First-principles data

| formula | symmetry | system | theory | remark | result | measured |
|---|---|---|---|---|---|---|
| Ni2STe | R3m | biaxial ε∥ = -2.4%, (0001) plane | PBE+D3(BJ) | - | average volume per atom 16.3 Å^3/atom | - |
| CdO6Sn5 | Pm | at 2.5 GPa | revTPSS | - | D(E) averaged from about 0.4 eV below to about 0.4 eV above EF 0.081 states/eV per atom | - |
| AlGe2SbTe5 | P3m1 | biaxial ε∥ = +1%, (0001) plane | DFT (LDA) | - | average volume per atom 27.4 Å^3/atom | - |
| magnesium silicon nitride | P3m1 | - | PET-OMat-S (machine-learned potential) | - | average volume per atom 11.1 Å^3/atom | - |
| AsMnV | P4/nmm | - | DFT-PBE | - | net magnetization 0.78 μ_B/atom | - |
| HfN3Ti2 | P2/m | - | PBE+SOC | - | formation energy per atom -1.67 eV per atom | - |
| Ge6PbSi | Amm2 | uniaxially strained by -0.8% along [010] | PBEsol+D3 | - | calculated band gap 0.00 eV | - |
| Sn3Sb4 | P63/m | - | r²SCAN+rVV10 | - | average volume per atom 28.7 Å^3/atom | - |
| titanium dioxide | P42/nmc | with the lattice vectors of ZrO2 | DFT-PBEsol | - | minimum optical phonon frequency ω_min at the Γ point (imaginary modes negative) -142.3 cm-1; mean high-frequency relative permittivity 8.855; direction-averaged n(0) 2.976 | unstrained TiO2 (phase not stated): refractive index = 2.6 (at 1060 nm, 298 K); unstrained TiO2 (rutile, P42/mnm): electronic permittivity = 7 |
| GaP2Sb | P-4m2 | - | revPBE | - | D(E) averaged from about 0.2 eV below to about 0.2 eV above EF 0.406 states/eV per atom; average Fermi velocity 4.855 10⁵ m/s | - |
| BiOS2Sc | P4/nmm | - | DFT-HSE06 | doubtful: the k-points may have missed a band edge, or a crossing of bands | calculated minimum direct energy gap 1.182 eV | - |
| YVO3 | Imma | +2% uniaxial strain along [010] | DFT-PBE | - | D(E) averaged from about 0.2 eV below to about 0.2 eV above EF 0.514 states/eV per atom; spin polarisation of the electronic states near the Fermi level 99.99 %; maximum spin magnetic moment on a single atom 1.776 μ_B | unstrained YVO3 (distorted perovskite, below 71 K, Pnma): ordered moment = 1.6 μB (for V, neutron scattering) |
| FeIr6Co | P4/mmm | - | MACE-MPA-0 (machine-learned potential) | not the ground state; without LO-TO splitting | highest phonon wavenumber at q = 0 (without LO–TO splitting) 211 cm-1 | - |
| AlNaO6Si2 jadeite | - | biaxial ε∥ = +1.5%, (001) plane | mBJ | - | hole eff. mass (directional harmonic avg.) 3.382 mₑ | - |
| GaSe | P63/mmc | +3% biaxial strain in the (11-20) plane, other dimensions held | PET-OMAD-S (machine-learned potential) | - | strain energy 15.75 meV per atom; half-trace of the in-plane stress tensor (compression negative) 3.747 GPa | - |
| rock-salt ZnO | Fm-3m | - | rev-vdW-DF2 | - | average volume per atom 10.0 Å^3/atom | ZnO (P63mc): volume = 11.80 Å³/atom (diffraction) |
| diamond-cubic Si | Fd-3m | at 1.5 GPa | r²SCAN+rVV10 | - | average volume per atom 19.7 Å^3/atom | Si (Fd-3m) at ambient pressure: volume = 20.02 Å³/atom (298 K, diffraction) |
| O8Ru3Ti | P2/m | biaxial ε∥ = -3%, (001) plane | SevenNet-l3i5 (machine-learned potential) | - | strain energy 11.50 meV per atom; half-trace of the in-plane stress tensor (compression negative) -5.101 GPa | - |
| BrClCs2I4Sn | I4mm | - | DFT-PBE | - | average volume per atom 45.3 Å^3/atom | - |
| BLaRh3 | Pm-3m | - | DFT-PBEsol | - | minimum optical phonon frequency ω_min at the Γ point (imaginary modes negative) 97.34 cm-1 | - |
| AsCd2I | P3m1 | sheared by +4.5% between the [0001] and [1-100] axes | PBE+D3(BJ) | - | mean nearest-neighbor separation 2.681 Å; smallest first-neighbour distance of iodine 3.020 Å; longest center-to-vertex distance in the I coordination polyhedron 3.032 Å | - |
| GeMnO6Sr2 | P-3m1 | - | DFT-PBEsol | not the ground state | density 5.357 g/cm³; mean nearest-neighbor separation 2.062 Å; lattice parameter a 5.437 Å; lattice constant c 4.829 Å; avg. NN distance at the Ge site (6 neighbors) 1.907 Å | - |
| N4NbTa2V | P3m1 | at 4.5 GPa | DFT-r2SCAN | - | D(E) averaged from about 0.2 eV below to about 0.2 eV above EF 0.306 states/eV per atom | - |
| BInNSb | Pmm2 | - | rev-vdW-DF2 | - | formation energy per atom 0.24 eV per atom | - |
| HgCd3S3Se | P3m1 | - | optB88-vdW | - | elastic stiffness c33 80.45 GPa; elastic stiffness c44 11.48 GPa; Poisson's ratio (Voigt–Reuss–Hill average) 0.376; longitudinal sound speed in the polycrystalline material 3.586 km/s; shear sound speed (polycrystalline) 1.598 km/s; Debye temperature from elastic constants 177.7 K | - |
| HfSSe | R3m | uniaxially strained by +2.4% along [1-100] | PBE+D3(BJ) | - | average volume per atom 23.1 Å^3/atom | - |
| Cu5In3O4 | Cm | - | SevenNet-0 (machine-learned potential) | - | formation energy per atom -0.52 eV per atom | - |
| VTaO4 | P-4m2 | at 4.5 GPa | DFT-PBEsol | - | lattice parameter a 3.409 Å; lattice constant c 4.944 Å; density 8.551 g/cm³; mean nearest-neighbor separation 1.984 Å; avg. NN distance at the V site (4 neighbors) 1.995 Å | - |
| Co2FeNi | P4/mmm | - | EAM (force field) | without LO-TO splitting | highest phonon wavenumber at q = 0 (without LO–TO splitting) 310 cm-1 | - |
| Al2GaN4Sc | Cm | at 2.5 GPa | DFT-PBE | - | calculated band gap 3.00 eV | - |
| YScInN3 | I4mm | - | MACE-MPA-0 (machine-learned potential) | - | elastic stiffness c44 109.2 GPa; Poisson's ratio (Voigt–Reuss–Hill average) 0.234; longitudinal sound speed in the polycrystalline material 6.664 km/s; shear sound speed (polycrystalline) 3.926 km/s; Debye temperature from elastic constants 547.6 K | - |
| Al4Se3S | P3m1 | - | PET-OMAD-S+D3(BJ) (machine-learned potential) | - | minimum optical phonon frequency ω_min at the Γ point (imaginary modes negative) -41.91 cm-1 | - |